Calculated properties

[vdW-DF2] SnAu [P6/mmm, No. 191]: calculated band gap = 0.00 eV; vs experimental value: SnAu (B8_1, P63/mmc): band gap 0 eV (a metal, no gap)
[GW (G0W0 from r2SCAN)] ordered Mg₀.₂₅Zn₀.₇₅S₀.₅Se₀.₅ [R3m, No. 160], uniaxially strained by +1% along [0001]: calculated band gap = 2.87 eV
[HSE06 hybrid DFT] Hf3In [Fmmm]: highest zone-centre vibration of the computed cell = 164.5 cm⁻¹
[HISS+SOC] rubidium hexachlorozirconate (Rb₂ZrCl₆) [R3̄, No. 148]: calculated band gap = 5.60 eV
[MACE-MPA-0 (machine-learned potential)] Sn₂Al₄Ca₃ [P6̄2m, No. 189]: formation energy = -0.38 eV per atom
[r2SCAN meta-GGA] CuZr₄Mg [P4/mmm, No. 123]: formation energy = -0.07 eV per atom
[DFT (PBEsol)] FrAgCu2Se2 [C2/m], +2% biaxial strain in the (010) plane, other dimensions held: static dielectric constant = 7.6
[MACE-MPA-0 (machine-learned potential)] CaY2Zn2Au [I4mm]: elastic constant C44 = 29.74 GPa, Poisson's ratio (Hill average) = 0.263, longitudinal speed of sound in a polycrystal = 3.660 km/s, transverse speed of sound in a polycrystal = 2.077 km/s, elastic Debye temperature = 239.5 K
[DFT (PBEsol)] CaZn3Se3Te [R3m]: electron effective mass = 0.12 electron masses
[DFT (PBEsol)] ordered CaHf₀.₅Zr₀.₅P₂ [P2/m, No. 10]: volume = 20.3 Å³ per atom
[vdW-DF-cx] Cd₃ZnMg₂Se₄Te₂ [P1, No. 1] (remark: doubtful: it includes the strain energy of another functional's geometry): formation energy = -0.70 eV per atom
[CHGNet 0.3.0 (machine-learned potential)] ordered In₀.₂₅Ga₀.₇₅P₀.₂₅As₀.₇₅ [R3m, No. 160], uniaxially strained by +3% along [11̄00]: energy relative to the unstrained cell = 1.787 meV/atom, uniaxial stress, positive in tension = 0.741 GPa
[r2SCAN meta-GGA] PdCu3 [P63/mmc]: density = 9.963 g/cm³, mean distance to the nearest neighbour = 2.559 Å, lattice constant a = 5.203 Å, lattice constant c = 4.223 Å, shortest distance from Pd to another atom = 2.602 Å
[DFT (PBEsol)] Mo₅V [Cmmm, No. 65]: lowest optical phonon at the zone centre (negative if imaginary) = 175.6 cm⁻¹
[PET-OMat-S (machine-learned potential)] Hf6Al3CN2 [C2/m]: formation energy = -0.96 eV per atom
[r2SCAN meta-GGA] wurtzite GaP [P63mc], +1.5% biaxial strain in the (11-20) plane: lattice constant a = 3.877 Å, lattice constant c = 6.430 Å, density = 4.040 g/cm³, mean distance to the nearest neighbour = 2.368 Å, shortest distance from P to its first shell of neighbours = 2.368 Å, longest distance from P to its first shell of neighbours = 2.396 Å; vs experimental value: GaP (P63mc): a = 3.839, c = 6.34 Å (nanostructure, powder X-ray diffraction); unstrained GaP (F-43m): density 4.1297 g/cm³ (single crystal, 300 K)
[DFT-LDA] Al4PAs2Sb [R3m], at 1.5 GPa: calculated smallest direct gap = 0.603 eV
[r2SCAN meta-GGA] beta-TaNO [P21/c], +2% biaxial strain in the (001) plane, other dimensions held: static dielectric constant = 27.9
[AK13] ordered BeZnSe₁.₅S₀.₅ [Cm, No. 8]: calculated smallest direct gap = 3.895 eV
[DFT-LDA] ordered PtTe₀.₂₅S₀.₇₅Se [Cm, No. 8] (remark: doubtful: it includes the strain energy of another functional's geometry): energy of mixing from PtSSe and PtTeSe in the P2/m structure = 17.49 meV/atom
[BEEF-vdW] VTaB₄ [Immm, No. 71]: volume = 8.6 Å³ per atom
[r2SCAN meta-GGA] alpha-cristobalite silicon(IV) oxide, under biaxial strain of -1% in the (110) plane: volume = 14.0 Å³ per atom; vs experimental value: unstrained SiO2 (P41212): volume 14.36 Å³/atom (301 K, diffraction)
[r2SCAN+D3(BJ)-ATM] Sn₂Mg₃Se₅ [R3̄m, No. 166]: formation energy = -1.01 eV per atom
[HISS+SOC] FrK3Cl4 [Cmmm]: calculated band gap = 6.47 eV